DFT-HSE06 predicts that 15R-ZnS in R3m has a calculated VBM–CBM gap of 3.4 eV. In the lab, ZnS (cubic, F-43m) shows a band gap of 3.68 eV (298 K). r²SCAN+rVV10 gives Sc6GaTe3S2 in C2/m a ΔE_f of -1.5 eV atom⁻¹. DFT-HSE06 predicts that ZnTiNb2O8 in P2 has a magnetic moment of 0.0 μB/atom. DD-r²SCANH with spin-orbit coupling gives ordered Mg0.5Cd0.5S in I-42d a calculated VBM–CBM gap of 4.1 eV. DFT-r2SCAN predicts that Au8Sn3 in R-3c has a ρ_calc of 14.85 g/cc, an energy relative to the most stable decomposition products of 92 meV per atom, a cohesive energy of 3.32 eV atom⁻¹ and a N(E_F) of 0.33 per eV per atom. HSEsol predicts that Ga16Te8Se31S in Cm has a magnetic moment of 0.0 μB/atom. DFT-r2SCAN predicts that the (103) facet of LiLaCuGe2 in I-4m2 (remark: on the LiGe side of (103), N next to La, H to Ge and La) has an E_a(NH3* dissociation, r2SCAN) of 1.07 eV, a r2SCAN activation energy for NH3 dissociation from the gas phase of 0.30 eV and a r2SCAN transition-state energy for NH3 dissociation of 0.302 eV. r²SCAN+rVV10 predicts that TlSc4S6 in Cmcm has a volume per atom of 21 Å3/atom. DFT-r2SCAN gives MnAl15Sn8O32 in P1 a ρ_calc of 4.03 g/cc and a cohesive energy of 5.72 eV atom⁻¹. the study of doping limits (r²SCAN+rVV10, against HSE06's band edges) predicts that ordered Mg0.5Cd0.5Se in I-42d has a p-type doping limit above the VBM of 0.18 eV and a CBM energy minus n-type Fermi-level pinning energy of -0.44 eV. r²SCAN+rVV10 gives HgBiAs in Pmn21 a magnetic moment of 0.0 μB/atom. r²SCAN+rVV10 gives CaScBi in P4/nmm a magnetic moment of 0.0 μB/atom. a Pourbaix diagram (r²SCAN, with tabulated energies of ions and oxides) gives CaNb2O4 in Pbcm (pH: 7) a thermodynamic driving force for aqueous decomposition at pH 7 and a potential of 1.23 V of 0.99 eV atom⁻¹, a dissolved plus gaseous atom fraction on an O- and H-free basis (pH = 7, E = 1.23 V) of 0.00 % and a volume of oxygen-bearing solid decomposition products relative to the original volume at 1.23 V and pH 7 of 1.3. DFT-HSE06 predicts that Ag16Ga8B8Se31S in P1 has a volume per atom of 22 Å3/atom. r²SCAN+rVV10 gives Al5Se8 in F-43m a magnetic moment of 0.0 μB/atom. HSE06, as a correction to r²SCAN+rVV10 gives the (110) facet of AlSb in F-43m an E_vac − E_VBM (HSE06) of 5.21 eV and an electron affinity χ of the lowest-energy surface calculated with HSE06 of 3.45 eV. When it is measured, the ionisation energy is 5.22 eV (single crystal, (110) face, 2e+17 carriers per cm³, 300 K, p-type, photoemission threshold) and the electron affinity is 3.6 eV ((110) face, photoelectric threshold minus the band gap). RPBE predicts that the (010) facet of ordered Mg0.25Zn0.75O in Pmc21 (remark: on (010), next to O and Zn) has an E_a(H2(g) dissociative adsorption, RPBE) of 0.361 eV, a DFT-RPBE transition state energy for dissociative chemisorption of H2 of 0.36 eV and an E_ads(dissociated H2, adjacent fragments, RPBE) of -0.17 eV. DFT (LDA) gives YPdAu2 in Pmmn a ΔE_f of -0.8 eV atom⁻¹. DFT-r2SCAN gives CaPtCd2 in Cmcm a calculated VBM–CBM gap of 0.0 eV. HSE06 (on a learned potential's structures, which DFT didn't relax again where its forces were small, with any size correction from that potential's own relaxations, and in HSE06's lattice) gives MnTa2O6 in P42/mnm an E_m (Cu_i, lowest-barrier path, HSE06) of 0.611 eV. HSEsol predicts that AgInTeSe in I212121 has a magnetic moment of 0.0 μB/atom. G0W0 with spin-orbit coupling predicts that Ca8Nb7O20(PO6)(O2)3 in P1 has a calculated VBM–CBM gap of 5.3 eV. DFT-r2SCAN predicts that NiSi64 in R-3m (species: O2) has an exothermicity of the O2 uptake reaction of 9.06 eV per molecule and a first-step O2 uptake by mass of 106.9 %. DFT-r2SCAN predicts that Mg2SnSiN4 in I-42m has a bulk elastic modulus of 164 GPa. DFT-r2SCAN gives the (114) facet of Ti4NiC2 in I4/mmm an E_surf of 2.1 J m⁻². DFT-r2SCAN predicts that ZnNi2SbO6 in R3 has a ρ_calc of 6.46 g/cc, an energy relative to the most stable decomposition products of 56 meV per atom and a cohesive energy of 4.41 eV atom⁻¹. r²SCAN+U gives BaMn2Fe4O11 in P63/mmc a ΔE_f of -1.9 eV atom⁻¹. DFT-r2SCAN gives Hf2TiN in P63/mmc a rigidity modulus of 88 GPa and a Young's modulus of 222 GPa. DFT-r2SCAN gives the (100) facet of Ba5Ti2N6 in P-1 an E_surf of 0.6 J m⁻². r²SCANh gives SrMg15C8 in F-43m a calculated VBM–CBM gap of 1.6 eV. DFT (LDA) gives the (100) facet of CoPt3Si8 in Pm-3m (without spin polarization) an E_surf of 1.6 J m⁻². the study of doping limits (r²SCAN+rVV10, against HSE06's band edges) gives SrAu2SiSe4 in C2221 a CBM energy minus n-type Fermi-level pinning energy of 1.01 eV.